With GGA-PBEsol, we obtain for Lu2N (R-3m, no. 166) (on the lattice of Sc2N) a resistivity ρ at 300 K of 18.6 uOhm cm.
Calculations on IrNbTa2 (Fm-3m, no. 225) with HSE12s yield an average DOS within approximately ±0.2 eV of the Fermi level of 0.234 states/eV per atom and an average band velocity magnitude at EF of 3.585 10⁵ m/s.
Calculations on AgHBrI (Pm, no. 6) with GGA-PBEsol yield a ΔEf of -0.25 eV/atom.
Calculations on Al4IrRh3 (P4/mmm, no. 123) with HSE yield a computed band gap of 0.00 eV.
With SevenNet-0 (machine-learned potential), we obtain for HgZn2O3 (R-3m, no. 166) an elastic stiffness coefficient c44 of 7.87 GPa and a Poisson's ratio (Voigt–Reuss–Hill average) of 0.440.
With HSE06+D3(BJ), we obtain for ZrTe2 (R-3m, no. 166) an atomic volume of 29.1 Å³/atom.
Calculations on Y2SiSe (R-3m, no. 166) with GGA-PBEsol yield an average DOS within approximately ±0.2 eV of the Fermi level of 0.264 states/eV per atom, an average band velocity magnitude at EF of 4.623 10⁵ m/s, a Hill-averaged shear modulus GH of 42.02 GPa, a Hill-averaged Young's modulus of 105.8 GPa, an elastic stiffness coefficient c11 of 119.6 GPa and an elastic stiffness coefficient c12 of 44.27 GPa.
Calculations on CoIrNi2Cu8 (I4/mmm) with GGA-PBEsol yield a ΔEf of 0.07 eV/atom.
Calculations on Al2InN3 (I-4m2, no. 119) (at 5 GPa) with GGA-PBEsol yield an atomic volume of 11.7 Å³/atom.
With HSE, we obtain for PbHg3S3Te (Pmn2_1, no. 31) a computed band gap of 1.41 eV.
Calculations on Zn3SSeTe (Imm2, no. 44) with GGA-PBEsol yield a highest phonon frequency at q = 0 for the cell used in the calculation of 282.7 cm⁻¹.
With PET-OMat-S (machine-learned potential), we obtain for wurtzite MgTe (P63mc) (+1.5% shear strain between [11-20] and [0001]) a total energy per atom referenced to zero strain of 0.255 meV/atom and a shear stress component of 0.157 GPa.
With DFT-LDA, we obtain for cubic TiS2 (Fd-3m, no. 227) an atomic volume of 17.8 Å³/atom. In experiments on TiS2 (C2/m), the volume is 39.12 Å³/atom (diffraction).
With GGA-PBEsol, we obtain for La3AsO6 (R-3, no. 148) an atomic volume of 16.4 Å³/atom.
Calculations on MgTe2 (Pnnm) with r²SCAN yield an atomic volume of 30.5 Å³/atom. In experiments on MgTe2 (Pa-3), the volume is 28.89 Å³/atom (diffraction).
With PET-OMat-S (machine-learned potential), we obtain for Zn4MgS3Te2 (Imm2, no. 44) (+2% uniaxial strain along [100]) a total energy per atom referenced to zero strain of 2.072 meV/atom and a longitudinal stress in uniaxial tension (+) or compression (−) of 1.351 GPa.
With rVV10, we obtain for InSnCrF6 (P3) (remark: without LO-TO splitting) a highest optical phonon frequency at Γ of 504 cm⁻¹.
Calculations on RePd8 (I4/mmm) with GFN1-xTB (tight binding) yield an elastic stiffness coefficient c44 of 39.89 GPa, a Poisson's ratio (Voigt–Reuss–Hill average) of 0.395, a polycrystalline longitudinal sound velocity of 3.928 km/s, a speed of sound (shear waves, polycrystal) of 1.637 km/s and a Debye temperature from elastic wave velocities of 219.2 K.
With WC, we obtain for SnCa3F2 (Cmcm, no. 63) a computed minimum direct energy gap of 0.995 eV.
With GGA-PBEsol, we obtain for Co5Nb (Cmmm, no. 65) an average DOS within approximately ±0.4 eV of the Fermi level of 1.148 states/eV per atom, a spin polarization near EF of -33.27 %, a highest phonon frequency at q = 0 for the cell used in the calculation of 280.1 cm⁻¹ and a maximum spin magnetic moment on a single atom of 1.247 μB.
With r²SCAN, we obtain for CuSi (Pm-3m) an atomic volume of 13.2 Å³/atom.
With WC, we obtain for CuHf4C2S (P-6m2, no. 187) an average DOS within approximately ±0.2 eV of the Fermi level of 0.588 states/eV per atom.
Calculations on SnZn2Mg3 (P4/mmm, no. 123) with r²SCAN yield an average DOS within approximately ±0.2 eV of the Fermi level of 0.356 states/eV per atom.
Calculations on AuLaSi2 (R-3m, no. 166) with GGA-PBEsol yield a resistivity ρ at 300 K of 43.1 uOhm cm.